Computed values

Crystal & Space group & Case & lab value & Method & Result \\
\hline
BN & F-43m, no. 216 & +1% (001) biaxial strain & - & BLYP & hole mass (harmonic mean over directions) 0.538 m_e; energy relative to the unstrained cell 2.905 meV/atom; mean in-plane stress, positive in tension 8.327 GPa \\
cubic BP & - & P = 5 GPa & BP (F-43m) at ambient pressure: shear modulus = 157 GPa (polycrystal, derived from nanoindentation modulus and X-ray bulk modulus), Young's modulus = 324 GPa, C11 = 315 GPa (293 K), C12 = 83 GPa (single crystal, picosecond interferometry at room temperature) & DFT (PBE) & hole mass (harmonic mean over directions) 0.282 m_e; shear modulus (Hill average) 169.0 GPa; Young's modulus (Hill average) 386.4 GPa; elastic constant C11 362.7 GPa; elastic constant C12 89.32 GPa \\